Simulation summary

When AlCl₃ (C2/m, monoclinic) is calculated with PBE+D3(BJ), the theoretical band-gap energy is 5.14 eV.
We ran HSEsol on ordered W₀.₂₅Mo₀.₇₅S₀.₇₅Se₁.₂₅ (P3m1, trigonal) and found that its theoretical band-gap energy is 0.76 eV.
We ran GW (G0W0@PBEsol) on Sc2InAlO6 (R3) and found that its theoretical band-gap energy is 5.50 eV.
We ran PBEsol on chalcopyrite MgSiP₂ (I4̄2d, tetragonal) (+0.8% [001] uniaxial strain) and found that its theoretical band-gap energy is 1.19 eV. As measured, unstrained MgSiP2 (chalcopyrite, I-42d) has a band gap of 2.34 eV (UV-vis-NIR transmittance).
We ran HSE06@PBE on InAg₃Li₄S₄ (P4̄3m, cubic) and found that its theoretical band-gap energy is 1.54 eV.
We ran revPBE on K₄AgAlSn₂ (C2/m, monoclinic) and found that its theoretical band-gap energy is 0.31 eV.
When orthorhombic SiS₂ (Ibam, orthorhombic) is calculated with PBE+D3, the theoretical band-gap energy is 2.61 eV.
When ordered In₀.₂₅Ga₀.₇₅S (P3m1, trigonal) is calculated with LDA, the theoretical band-gap energy is 1.21 eV.
We ran PBE on RhNiAl2 (P4/mmm) (at 3 GPa) and found that its theoretical band-gap energy is 0.00 eV.
When MoAl2 (I4/mmm) is calculated with TPSS, the theoretical band-gap energy is 0.00 eV. Experiment gives MoAl2 (phase not stated) a band gap of 0 eV (metallic, no gap).
We ran HSE06@PBE on Ge₂SiN₄ (I4̄2d, tetragonal) and found that its theoretical band-gap energy is 3.81 eV.
When InB7N8 (Cm) is calculated with HSE06@PBE (remark: doubtful: the step to a band edge, which was taken from another method's bands, may not hold here), the theoretical band-gap energy is 0.25 eV.
When ordered MoSe₁.₅Te₀.₅ (P3m1, trigonal) (-0.5% [112̄0] uniaxial strain) is calculated with TASK, the theoretical band-gap energy is 0.86 eV. As measured, MoSe1.5Te0.5 (alloy, P63/mmc) has an optical gap of 1.42 eV (1 layer, photoluminescence peak).
We ran PBE0 on ordered PbZr₀.₅Ti₀.₅O₃ (R3m, rhombohedral) and found that its theoretical band-gap energy is 4.82 eV.
We ran PBE on ordered Sn₀.₅Si₀.₅O₂ (Cmmm, orthorhombic) (Pm-ordered, unlike-pair fraction 67%) and found that its theoretical band-gap energy is 2.15 eV.
We ran LDA on Bi₂SbTe₃ (P3m1, trigonal) and found that its theoretical band-gap energy is 0.00 eV.
When InTe (R3m, rhombohedral) is calculated with PBE+D3(BJ), the theoretical band-gap energy is 0.20 eV. Measurements on InTe (tetragonal TlSe-type, I4/mcm) find a band gap of 0.4 eV (77 K, scanning tunnelling spectroscopy).
When HfNbN₂ (C2/m, monoclinic) (C2/m site ordering) is calculated with r2SCAN, the theoretical band-gap energy is 0.00 eV.
We ran r2SCAN on Hf₂NbTi₅Si₈ (Pmm2, orthorhombic) and found that its theoretical band-gap energy is 0.00 eV.
We ran HSE06 on tetragonal perovskite BaTiO₃ (+3% (110) biaxial strain) and found that its theoretical band-gap energy is 3.16 eV. In the lab, unstrained BaTiO3 (P4mm) shows a band gap of 3.25 eV.
When CsI (Fm3̄m, cubic) is calculated with GW (G0W0@PBE), the theoretical band-gap energy is 6.10 eV. Experimentally, CsI (B2 (CsCl-type), Pm-3m) has a band gap of 6.3 eV.
When BaSrLaRuO₆ (R3, rhombohedral) (-4.5% (0001) biaxial strain) is calculated with WC, the theoretical band-gap energy is 0.28 eV.
We ran HSE06@PBE on CdMg2ZnTe4 (P-42m) (+2% uniaxial strain along [100], other dimensions held) and found that its theoretical band-gap energy is 2.24 eV.
When MgPbO₂ (P4/nmm, tetragonal) (+1.6% [001] uniaxial strain) is calculated with GW (G0W0@PBE), the theoretical band-gap energy is 2.78 eV.
We ran HSE06 on In2SSe2 (P-3m1) (+2% biaxial strain in the (0001) plane) and found that its theoretical band-gap energy is 0.69 eV.
When W2Mo2S3Se5 (Pm) (+1.2% biaxial strain in the (001) plane) is calculated with GFN1-xTB (tight binding), the theoretical band-gap energy is 1.20 eV.
We ran HSE06@PBE on ordered InGa₀.₅Al₀.₅S₃ (P6̄m2, hexagonal) and found that its theoretical band-gap energy is 1.30 eV.
When MgGa2SiO6 (P-6m2) is calculated with rSCAN, the theoretical band-gap energy is 0.89 eV.
We ran HSE06 on Ag₂CuBr₃ (P3̄m1, trigonal) and found that its theoretical band-gap energy is 1.75 eV.
We ran PBE0 on ScIn₂AlO₆ (R3, rhombohedral) (R3-ordered, unlike-pair fraction 46%) and found that its theoretical band-gap energy is 4.95 eV.
When HfWCN (Pmn21) (on the lattice of NbWCN) is calculated with PBE, the theoretical band-gap energy is 0.00 eV.
When YAl5N6 (P2/m) is calculated with MS2, the theoretical band-gap energy is 2.22 eV.